{"compound": "cubic Mg6GeO8", "space_group": "Fm-3m, #225", "system": "(001) biaxial strain, ε = -1.6%", "method": "HSE06+BSE", "refractive index at 589 nm with excitons": 1.812}
{"compound": "cubic ordered Mg1.5Zn1.5P2", "space_group": "P-43m, #215", "method": "PBEsol", "energy of formation [eV per atom]": -0.3}
{"compound": "tetragonal Sc8Si", "space_group": "I4/mmm, #139", "method": "MACE-MPA-0 (machine-learned potential)", "bulk modulus [GPa]": 60}
{"compound": "rhombohedral K2ScTlCl6", "space_group": "R3, #146", "system": "ordering with R3 symmetry, 20% of pairs unlike", "method": "HSE06", "energy of formation [eV per atom]": -2.0}
{"compound": "chalcopyrite CuBSe2", "system": "pressure: 12 GPa", "method": "SCAN", "mean electron mass [electron masses]": 0.40}
{"compound": "tetragonal SrTaO3", "space_group": "I4/mcm, #140", "method": "SevenNet-l3i5 (machine-learned potential)", "energy of formation [eV per atom]": -2.9}
{"compound": "monoclinic Fe2CoPd8", "space_group": "C2/m, #12", "system": "using the Fe2CoNi8 cell parameters", "method": "PBEsol", "net moment [μB per atom]": 0.8}
{"compound": "triclinic C10H9N3", "space_group": "P-1, #2", "system": "pressure: 0.5 GPa", "method": "r²SCAN+D3(BJ)", "volume [Å³ per atom]": 9, "expt.": "C10H9N3 (P-1) at ambient pressure: volume 10.40 Å³/atom (200 K, diffraction)"}
{"compound": "rhombohedral In2CO", "space_group": "R-3m, #166", "system": "(0001) biaxial strain, ε = +1.6%", "method": "PBEsol", "volume [Å³ per atom]": 15}
{"compound": "orthorhombic NiNb2O6", "space_group": "Cmmm, #65", "method": "N12", "remark": "not the ground state", "largest spin moment on one atom [μB]": 1.490}
{"compound": "orthorhombic In2TiN3", "space_group": "Cmmm, #65", "method": "PBEsol", "density of states within about 0.4 eV of the Fermi level [states/eV per atom]": 0.357}
{"compound": "tetragonal MnFeCo6", "space_group": "I4/mmm, #139", "method": "HSE06", "remark": "doubtful: it includes the strain energy of another functional's geometry", "energy relative to the Cmmm order [meV/atom]": -23.94}